{"compound": "rock-salt HfN", "space_group": "Fm-3m", "system": "at 3 GPa", "experiment": "HfN (Fm-3m): plasma energy = 8.01 eV (film, 295 K, Drude-Lorentz fit to published optical spectra)", "method": "DFT (PBEsol)", "DOS within ~0.2 eV of E_F [states/eV per atom]": 0.297, "mean Fermi speed [10⁵ m/s]": 11.14, "direction-averaged Drude plasma frequency [eV]": 9.419, "orientationally averaged ρλ figure of merit [10⁻¹⁶ Ω m²]": 6.447}
{"compound": "V3Cr", "space_group": "Fm-3m", "method": "DFT (PBEsol)", "remark": "without LO-TO splitting", "top zone-centre optical mode [cm-1]": 300}
{"compound": "O6RuSnSr2", "space_group": "Fm-3m", "method": "r2SCAN meta-GGA", "DOS within ~0.2 eV of E_F [states/eV per atom]": 0.427, "spin polarization ratio near the Fermi energy [%]": -99.11, "largest local magnetic moment (spin contribution) [μ_B]": 1.421}
{"compound": "O7ScSi2Y", "space_group": "C2", "system": "+3.6% biaxial strain in the (001) plane", "method": "r2SCAN+D3(BJ)-ATM", "average ε_∞": 3.231, "directionally averaged long-wavelength refractive index": 1.798}
{"compound": "K2AgSbCl6", "space_group": "Fm-3m", "method": "r2SCAN meta-GGA", "cell volume per atom [Å³/atom]": 29.6}
{"compound": "ordered Bi2Se0.5S2.5", "space_group": "P2_1/m", "method": "DFT (PBEsol)", "remark": "doubtful", "average ε_∞": 16.02, "directionally averaged long-wavelength refractive index": 4.003}
{"compound": "GeN4Sn2", "space_group": "Pm", "method": "DFT (PBE)", "mean bond length between the Sn site and its 4 nearest neighbours [Å]": 2.051}
{"compound": "AlB3N4", "space_group": "P-6m2", "method": "PBE+D3(BJ)", "cell volume per atom [Å³/atom]": 10.4}
{"compound": "KBiSn2O6", "space_group": "Amm2", "method": "DFT (PBE)", "formation enthalpy [eV atom⁻¹]": -1.51}
{"compound": "NbS4Sc", "space_group": "P2/m", "method": "rev-vdW-DF2", "cell volume per atom [Å³/atom]": 20.6}
{"compound": "AlInO3", "space_group": "R-3c", "method": "DFT (PBE)", "elastic constant C13 [GPa]": 82.78, "elastic constant C33 [GPa]": 282.7, "elastic constant C44 [GPa]": 83.06, "ν_H": 0.326, "polycrystalline P-wave velocity [km/s]": 6.691, "speed of sound (shear waves, polycrystal) [km/s]": 3.399}
{"compound": "rock-salt titanium(III) nitride", "space_group": "Fm-3m", "system": "+5.4% shear strain between [110] and [001]", "method": "DFT (PBE)", "remark": "without LO-TO splitting", "top zone-centre optical mode [cm-1]": 512}